Cu2HgSnS4 in I-42m was studied in r²SCAN, where its average volume per atom equals 21 A^3/atom. Within PBE, TiZr2N3 in #164 is found to have an average volume per atom of 11 A^3/atom. InGa2AsSb2 in P3m1 was studied in MACE-MPA-0 (machine-learned potential), where its average volume per atom equals 30 A^3/atom. Within PBEsol, Ag4PdAuSn2 in #6 is found to have an average volume per atom of 18 A^3/atom. Within PBEsol, SnGe6Si in #160 (biaxial ε∥ = +1%, (11-20) plane) is found to have an average volume per atom of 24 A^3/atom. Within PBEsol, InGa5As6 in #156 (under uniaxial strain of -3% in the [0001] direction) is found to have an average volume per atom of 23 A^3/atom. Cd2Mg6S5Se3 in P3m1 (+3% biaxial strain in the (0001) plane) was studied in PET-OMAD-S+D3(BJ) (machine-learned potential), where its average volume per atom equals 24 A^3/atom. Within PBEsol, rock-salt BaO (at 2 GPa) is found to have an average volume per atom of 20 A^3/atom. CaC2-I in I4/mmm was studied in rSCAN, where its average volume per atom equals 16 A^3/atom. Experimentally, CaC2 (P-1) has a volume of 16.32 Å³/atom (diffraction). MgZn2SSe2 in #156 was studied in PBEsol, where its average volume per atom equals 22 A^3/atom. Within PET-OMat-S+D3(BJ) (machine-learned potential), Ga3AlAs4 in Pm is found to have an average volume per atom of 23 A^3/atom. Within PBE+D3, chalcopyrite ZnSiAs2 in I-42d is found to have an average volume per atom of 22 A^3/atom. Within PBE+U, Bi3MnNbO9 in #4 is found to have an average volume per atom of 14 A^3/atom. SnGeAs2 in #122 was studied in r²SCAN (remark: doubtful: it relaxed to a cell whose proportions differ from the given one's by over 8%), where its average volume per atom equals 26 A^3/atom. HfZrNbN3 in #156 (biaxial ε∥ = +2.4%, (0001) plane) was studied in r²SCAN, where its average volume per atom equals 12 A^3/atom. VW4Si10 in #139 (at 6 GPa) was studied in PBE, where its average volume per atom equals 13 A^3/atom.